According to PBEsol, GaAl3PAs3 [P3m1, No. 156] has a volume of 22.2 Å³/atom.
At the HSE06+D3(BJ) level, Sn2ZrS4Se2 [P3m1, No. 156] shows a calculated smallest direct gap of 1.984 eV.
According to PBEsol, In4AlPAs4 [I-4m2] has a lowest optical phonon at the zone centre (negative if imaginary) of 44.16 cm⁻¹, a mean lattice thermal conductivity at 300 K of 15.84 W/(m K), a lattice thermal conductivity across the c axis at 300 K of 18.21 W/(m K) and a mean lattice thermal conductivity at 300 K with a single isotope of each element of 15.87 W/(m K).
According to r2SCAN0, CsRb3Sr2Ca2As4 [Fmm2] has a calculated smallest direct gap of 2.816 eV.
According to TM, CaMn2As2 [P-3m1, No. 164] ((0001) biaxial strain, ε_∥ = +3%, ε_⊥ = 0) (remark: not the ground state) has a net magnetic moment of 1.17 μB/atom.
Experimentally, unstrained MnSiO3 (P-1) has a volume of 11.60 Å³/atom (diffraction). At the PBEsol level, MnSiO3 [R-3] (+0.8% biaxial strain in the (0001) plane) shows a volume of 9.5 Å³/atom.
According to HSE06, HfSTe [P-6m2] has a density of states within about 0.2 eV of the Fermi level of 0.241 states/eV per atom.
According to r2SCAN, Zr2NiGe [P2_1/m, No. 11] has a lowest optical phonon at the zone centre (negative if imaginary) of 93.48 cm⁻¹.